Simulation summary

When ZrTiN2O (space group Fmm2) is calculated with PBEsol (remark: doubtful: it relaxed to a cell whose proportions differ from the given one's by over 8%), the highest Γ-point phonon frequency of the simulation cell is 851.4 cm-1 and the mixing energy relative to Zr$_{2}$N$_{2}$O and Ti$_{2}$N$_{2}$O in the I4/mmm structure is 26.42 meV/atom.
We ran r2SCAN on Ni$_{7}$Ge (space group Fm-3m) (+2.4% (001) biaxial strain) and found that its D(E) averaged from about 0.2 eV below to about 0.2 eV above E$_{F}$ is 0.888 states/eV per atom, its degree of spin polarisation around E$_{F}$ is -60.92 %, its max. atomic spin moment m$_{s}$ is 0.849 μB, its E(ε) − E(0) is 9.468 meV/atom and its average of the two in-plane principal stresses (tension taken as positive) is 5.500 GPa.
We ran GW (G0W0@PBEsol) on BiSbTe$_{5}$ (space group Cm) and found that its calculated energy band gap is 0.65 eV.
We ran GW (G0W0@PBE) on CaSnF$_{6}$ (space group P312) (pressure: 8 GPa) and found that its calculated direct band gap is 9.779 eV.
When Cd$_{5}$S$_{2}$Se$_{2}$Te (space group R3m) is calculated with PBEsol, the formation energy per atom is -0.45 eV/atom.
When B4PBiSb2 (space group R3m) is calculated with evGW0@PBEsol, the calculated direct band gap is 0.824 eV.
We ran PBEsol on Ga$_{3}$PAs$_{2}$ (space group I4/mmm) and found that its bulk elastic modulus is 87 GPa.
When RbNbO$_{3}$ (space group R3m) (keeping the KNbO$_{3}$ lattice) is calculated with PBEsol, the calculated energy band gap is 2.08 eV.
We ran r2SCAN on Cs4Mg2Cd2As3P (space group Fmm2) and found that its atomic volume is 31.0 A^3/atom.
We ran r2SCAN on delafossite AgAlO$_{2}$ (space group R-3m) ((10-10) plane strained biaxially by +1.5%, remaining dimensions unchanged) and found that its calculated direct band gap is 3.171 eV.
In the lab, unstrained Cu2O (cuprite, Pn-3m) shows a density of 6.104 g/cm³ (X-ray density from cell volume, diffraction). When Cu$_{2}$O (space group Pn-3m) (under uniaxial strain of +3% in the [110] direction) is calculated with r2SCAN, the density is 6.205 g/cm^3, the average nearest-neighbor distance is 1.840 Å, the distance from copper to the closest atom in its first coordination shell is 1.838 Å, the maximum first-shell Cu–neighbour separation r$_{max}$ is 1.843 Å and the average transverse strain is -1.435 %.
Measurements on unstrained BiNbO4 (Pnna) find a highest zone-centre phonon of 894 cm⁻¹ (powder, Raman scattering at room temperature). We ran r2SCAN on BiNbO$_{4}$ (space group C2/c) (+2% (001) biaxial strain) (remark: without LO-TO splitting) and found that its ω$_{max}$(Γ) is 776 cm-1.